Calculated properties

## BaSrF4 (P4/mmm)
PBE+D3 results
calculated VBM–CBM gap: 6.5 eV

## MoTi (No. 65), (100)-oriented surface, slab thickness = 4.8 Å
PBE+rVV10L results
workfunction: 3.6 eV

## PbCl2-type ThS<sub>2</sub>, antimony-on-sulfur substitution (12-fold site), 1 of 16 replaced
DFT-PBEsol results
calculated E<sub>gap</sub> (HOMO-LUMO): 0.000 eV

## Al2AsPO8 (I-4)
DFT-PBEsol results
remark: doubtful: it includes the strain energy of another functional's geometry
formation enthalpy: -2.4 eV/atom

## ordered In<sub>0.5</sub>Al<sub>0.5</sub>P (No. 160), neutral aluminum vacancy (site 2 of 4), periodic cell with 48 atoms
DFT-PBE results
avg. 1NN radial relaxation around the defect (+ outward, − inward): 0.061 Å
largest displacement of a host atom: 0.122 Å

## Ni<sub>2</sub>PtIrCo<sub>4</sub>Si<sub>8</sub> (No. 8)
GFN1-xTB (tight binding) results
volume: 14 A^3/atom

## tetragonal TiSrO<sub>3</sub> (No. 140)
DFT (LDA) results
average electron effective mass: 0.58 m0
expt.: electron mass = 1.5 m_e (single crystal, quantum oscillations)

## Ca4Sb2Se (P-6m2), (11-20) surface, 12.4 Å film
DFT-PBEsol results
E<sub>surf</sub>: 0.6 J m⁻²

## MgCd2SeTe2 (P3m1), neutral Mg vacancy, 24-atom cell, from the pure elements
PBE+D3 results
remark: doubtful: it includes the strain energy of another functional's geometry
E<sub>f</sub>: 4.1 eV

## L10 PtCo (No. 123), (101)-oriented surface, slab thickness = 13.1 Å
DFT-PBE results
E<sub>surf</sub>: 1.7 J m⁻²

## MoReP<sub>2</sub>As<sub>2</sub> (No. 1)
MACE-MPA-0 (machine-learned potential) results
volume: 15 A^3/atom

## MoSeTe (No. 156), free-standing 2D crystal, N = 2 layers
rev-vdW-DF2 results
remark: doubtful
ionization energy: 5.7 eV

## AlTi (No. 187), (11-20)-oriented surface, slab thickness = 5.7 Å
DFT-PBE results
workfunction: 3.5 eV

## SnWS<sub>2</sub>Se<sub>2</sub> (No. 156), neutral selenium vacancy (next to 3 W), periodic cell with 24 atoms
DFT-PBE results
D(E) averaged from about 0.4 eV below to about 0.4 eV above E<sub>F</sub>: 0.378 states/eV per atom

## SnSSe (No. 156), free-standing 2D crystal, number of layers: 1
PBE+D3(BJ) results
cleavage energy: 0.3 J m⁻²

## MoRu2Al (Fm-3m), Re substituting for Mo, 1 in 8
DFT-PBEsol results
remark: doubtful
D(E) averaged from about 0.4 eV below to about 0.4 eV above E<sub>F</sub>: 0.807 states/eV per atom

## Al<sub>5</sub>GaN<sub>6</sub> (No. 8), neutral interstitial hydrogen atom, 36-atom supercell, referenced to the pure elements
DFT-PBEsol results
remark: doubtful: it includes the strain energy of another functional's geometry
E<sub>f</sub>: 3.0 eV

## SnZnO<sub>3</sub> (No. 12)
DFT-PBEsol results
cell parameter a: 11.12 Å
unit cell dimension b: 3.218 Å
unit cell dimension c: 8.183 Å

## PtHfS<sub>2</sub>Se<sub>2</sub> (No. 44), (110)-oriented surface, slab thickness = 10.6 Å
DFT-PBE results
E<sub>surf</sub>: 0.4 J m⁻²

## ordered Si<sub>0.5</sub>Ge<sub>0.5</sub> (No. 8), neutral germanium antisite on the silicon site (next to 3 Ge and 1 Si), supercell of 36 atoms, under germanium-rich conditions
DFT-r2SCAN results
remark: doubtful: it includes the strain energy of another functional's geometry
E<sub>f</sub>: 0.0 eV

## NiPtV (No. 15), (001)-oriented surface, slab thickness = 4.3 Å
DFT-PBEsol results
calculated VBM–CBM gap: 0.0 eV

## fcc Co
WC results
net spin moment: 1.6 μB per atom
expt.: saturation moment per atom = 1.7 μB (fcc, approximate value)

## ordered Ge<sub>0.8</sub>Si<sub>0.2</sub> (No. 12), aluminum-on-germanium substitution (site 2 of 4), 1 of 24 replaced
DFT-PBE results
cell parameter a: 6.996 Å
unit cell dimension b: 4.044 Å
unit cell dimension c: 16.56 Å
mean distance between the dopant and its 4 nearest neighbours: 2.475 Å
ΔV<sub>atom</sub>/V<sub>atom</sub>: 0.196 %

## ordered Cu<sub>2</sub>Sb<sub>0.75</sub>As<sub>0.25</sub> (No. 99)
DFT-PBEsol results
D(E) averaged from about 0.4 eV below to about 0.4 eV above E<sub>F</sub>: 0.304 states/eV per atom

## BaClBr (No. 129), (100)-oriented surface, slab thickness = 12.3 Å
rev-vdW-DF2 results
ionization energy: 7.4 eV

## ordered In<sub>0.5</sub>Al<sub>0.5</sub>Sb (No. 31), neutral antimony antisite on the aluminum site, periodic cell with 32 atoms
DFT-PBEsol results
avg. 1NN radial relaxation around the defect (+ outward, − inward): 0.252 Å
largest displacement of a host atom: 0.317 Å

## CdAg<sub>2</sub>Li, slab cut parallel to the (110) plane, t ≈ 9 Å, outermost Cd atoms replaced with Zn
rev-vdW-DF2 results
workfunction: 3.9 eV

## La<sub>4</sub>TeS<sub>3</sub>O<sub>4</sub> (No. 8)
MACE-MPA-0 (machine-learned potential) results
bulk elastic modulus: 88 GPa

## ordered Sn<sub>1.5</sub>Ge<sub>0.5</sub>SiN<sub>4</sub> (No. 6), neutral tin antisite on the silicon site (site 1 of 2), periodic cell with 28 atoms
DFT-PBE results
remark: doubtful
calculated largest E<sub>g</sub> near the Fermi energy: 0.994 eV

## SnSiTe, free-standing 2D crystal
PW91 results
D(E) averaged from about 0.4 eV below to about 0.4 eV above E<sub>F</sub>: 0.461 states/eV per atom

## TaAlO<sub>4</sub> (No. 12), (100)-oriented surface, slab thickness = 5.8 Å
DFT (LDA) results
remark: doubtful: it includes the strain energy of another functional's geometry
E<sub>surf</sub>: 1.0 J m⁻²

## ordered MoSSe<sub>0.5</sub>Te<sub>0.5</sub> (No. 156), neutral molybdenum vacancy (next to 3 S and 3 Te), 24-atom supercell, referenced to the pure elements
MACE-MPA-0+D3(BJ) (machine-learned potential) results
E<sub>f</sub>: 3.0 eV